formula & space group & case & functional & remark & cell volume per atom [A^3/atom] & experiment \\
\hline
Mn$_{2}$S$_{3}$ & R$\bar{3}$c & - & rSCAN & not the ground state; doubtful & 18.0 & - \\
4H-SiC & P6$_{3}$mc & uniaxial strain ε = +0.8% along [1$\bar{1}$00] & MACE-MPA-0 (machine-learned potential) & - & 10.6 & unstrained SiC (51-layer polytype, R3m): volume = 10.34 Å³/atom (diffraction) \\
NbWMo$_{2}$Se$_{8}$ & P$\bar{6}$m2 & uniaxial strain ε = +0.75% along [1$\bar{1}$00] & r²SCAN+rVV10 & - & 21.2 & - \\
IrCu2Al6 & P2/m & - & PBEsol & - & 16.3 & - \\
CuInGeSe$_{4}$ & I$\bar{4}$ & -1% equibiaxial strain in (001) & PBEsol & - & 24.6 & - \\
Mg$_{3}$Ag$_{13}$ & P4mm & -3% equibiaxial strain in (001) & PET-OMAD-S (machine-learned potential) & - & 16.5 & - \\
Al2PAs & R3m & -0.5% biaxial strain in the (0001) plane & r²SCAN+D3(BJ) & - & 21.3 & - \\
Li$_{2}$AuSb & F$\bar{4}$3m & - & LAK & - & 18.4 & volume = 16.71 Å³/atom (diffraction) \\
Fe$_{3}$Ni$_{5}$ & Pmm2 & - & MEAM (force field) & - & 11.4 & - \\
MgLaScO$_{4}$ & I4mm & - & MACE-MPA-0 (machine-learned potential) & - & 12.6 & - \\
ZrCo$_{6}$Ge$_{6}$ & P6/mmm & - & PBE & - & 13.3 & volume = 13.32 Å³/atom (diffraction) \\
Rb2Ni3S4 & Fmmm & -0.75% uniaxial strain along [010] & PBEsol & - & 21.5 & - \\
Cd$_{3}$S$_{2}$Se & P3m1 & +0.75% equibiaxial strain in (0001) & PET-OMAD-S (machine-learned potential) & - & 26.1 & - \\
TlF & Fm$\bar{3}$m & - & LDA & - & 19.7 & TlF (Pma2): volume = 21.63 Å³/atom (diffraction) \\
Pd$_{2}$Ni$_{2}$SiGe$_{3}$ & Pm & - & SevenNet-0 (machine-learned potential) & - & 14.7 & - \\
PtNi$_{3}$GeSi$_{3}$ & Pm & uniaxial strain ε = -1.5% along [100] & PBEsol & - & 12.9 & - \\